Sc2GeSe4 [Fd-3m] by r2SCAN+rVV10 -> E_form -1.39 eV atom⁻¹
orthorhombic GeNi by r2SCAN -> E_form -0.26 eV atom⁻¹
ZnGa2Se3S [P1] by r2SCAN -> E_form -0.80 eV atom⁻¹
BaF12V2 [C2] by r2SCAN+rVV10 -> E_form -3.27 eV atom⁻¹
CuGaSeTe [I212121] by r2SCAN+rVV10 -> E_form -0.42 eV atom⁻¹
O3W [Pnma] by r2SCAN -> E_form -2.27 eV atom⁻¹ [observed: O3W (monoclinic, P21/c): formation enthalpy -842.7 kJ/mol (298 K)]
GeSbTe3 [P21/m] by r2SCAN+rVV10 -> E_form -0.07 eV atom⁻¹
Li2Sn(OH)6·2H2O [P21/c] by r2SCAN+rVV10 -> E_form -1.40 eV atom⁻¹
B2La3N3Ni2 [I4/mmm] by r2SCAN -> E_form -1.15 eV atom⁻¹
Ga4O8Si [C2/m] by r2SCAN -> E_form -2.24 eV atom⁻¹
O8RbS2Sc [P-3m1] by r2SCAN -> E_form -2.21 eV atom⁻¹
AgIn3P2Te2 [P-4m2] by r2SCAN+rVV10 -> E_form -0.31 eV atom⁻¹
Ag2GeS3 [Cc] by r2SCAN -> E_form -0.29 eV atom⁻¹ [observed: Ag2GeS3 (Cmc21): formation enthalpy -198 kJ/mol (298 K, EMF)]
AsSSi [P-1] by r2SCAN+rVV10 -> E_form -0.36 eV atom⁻¹
spinel Ga2MgO4 by r2SCAN -> E_form -2.37 eV atom⁻¹
BLiO3Sr [P21/c] by r2SCAN -> E_form -2.85 eV atom⁻¹
brownmillerite-type AlMnO5Sr2 by r2SCAN+U -> E_form -2.98 eV atom⁻¹
O3RuSr [R-3c] by r2SCAN -> E_form -2.05 eV atom⁻¹
BiGaO3 [P4mm] by r2SCAN -> E_form -1.67 eV atom⁻¹
β-AuSe [C2/m] by r2SCAN+rVV10 -> E_form -0.09 eV atom⁻¹ [observed: formation enthalpy -8.36 kJ/mol (with 3–5% of the gold replaced by silver, at 298 K, by solid-state galvanic cells)]
Ca3O8Ta2 [C2/c] by r2SCAN -> E_form -3.28 eV atom⁻¹
Bi3O5 [P-1] by r2SCAN -> E_form -1.16 eV atom⁻¹
Bi2MgNa2Sr [Pmc21] by r2SCAN+rVV10 -> E_form -0.73 eV atom⁻¹
BCPr2 [C2/m] by r2SCAN+rVV10 -> E_form -0.37 eV atom⁻¹